Simulation summary

Within WC, CdYAuGa (space group F-43m) (remark: without LO-TO splitting) is found to have a highest zone-center phonon frequency of 175 cm⁻¹. anhydrite II (CaSO4) was studied in LC-ωPBE, where its theoretical band gap equals 13.90 eV. Within PBEsol, vacancy-ordered double perovskite Cs2PtCl6 (space group Fm-3m) (at 1 GPa) is found to have a lowest optical phonon at the zone centre (negative if imaginary) of 55.46 cm⁻¹, a mean lattice thermal conductivity at 300 K of 0.857 W/(m K) and a mean lattice thermal conductivity at 300 K with a single isotope of each element of 0.861 W/(m K). tetragonal Au2MnGeS4 (space group I-4, no. 82) (with the lattice vectors of Ag2MnGeS4) was studied in HSE06, where its theoretical band gap equals 1.21 eV. Within SCAN, tetragonal BePbSb2 (space group I-42d, no. 122) is found to have a density of states within about 0.4 eV of the Fermi level of 0.154 states/eV per atom. Within PET-OMAD-S (machine-learned potential), hexagonal Hf3CN2 (space group P-62m, no. 189) is found to have a lowest optical phonon at the zone centre (negative if imaginary) of 64.31 cm⁻¹. 2H-WTe2 (space group P63/mmc) (+0.8% uniaxial strain along [0001]) was studied in LDA (remark: without LO-TO splitting), where its highest zone-center phonon frequency equals 248 cm⁻¹. Within PBEsol, NbVF6 (space group I4/mmm) (+1.5% biaxial strain in the (001) plane) is found to have a net magnetic moment of 0.00 μB per atom. Within PBEsol, NaGaPbO4 (space group I-4) is found to have an elastic Debye temperature of 214.9 K. Within HSE06, tetragonal SnGeO4 (space group I-4m2, no. 119) ((001) in-plane biaxial strain of +2%) is found to have a theoretical band gap of 3.06 eV. CdO (space group I4/m) was studied in PET-OMAD-S (machine-learned potential) (remark: without LO-TO splitting), where its highest zone-center phonon frequency equals 525 cm⁻¹. In experiments on CdO (rocksalt, Fm-3m), the highest zone-centre phonon is 262 cm⁻¹ (infrared measurements). Within r2SCAN, orthorhombic MgCuPdAu (space group Pmmm, no. 47) (with the lattice vectors of MgPtPdAu) is found to have a density of states within about 0.2 eV of the Fermi level of 0.248 states/eV per atom, a mean Fermi velocity of 8.412 10⁵ m/s, a Drude plasma energy (mean over directions) of 5.937 eV and a resistivity times mean free path, ρλ (mean over directions) of 14.38 10⁻¹⁶ Ω m².